CoNiSi4 (R-3m) by LDA → density of states within about 0.4 eV of the Fermi energy 0.191 states/eV per atom
zinc-blende AlAs(110) surface (F-43m), 10.1 Å film by PBEsol → electron affinity χ 4.56 eV; vs measured: AlAs (F-43m): electron affinity 3.5 eV (approximate value)
B20 MnSi (P2_13) by PBEsol → density of states within about 0.2 eV of the Fermi energy 0.662 states/eV per atom, spin polarization ratio near the Fermi energy -46.76 %, max. atomic spin moment ms 1.010 μ_B; vs measured: ordered moment 0.4 μB (cubic B20, for Mn, 0 K)
NaCrSe2 (R-3m), Ca substituting for Na, 1 in 7 by r2SCAN → a-axis length 3.794 Å, cell length c 20.06 Å, mean dopant–neighbour distance over the 6 closest atoms 2.932 Å, ΔV_atom/V_atom 0.927 %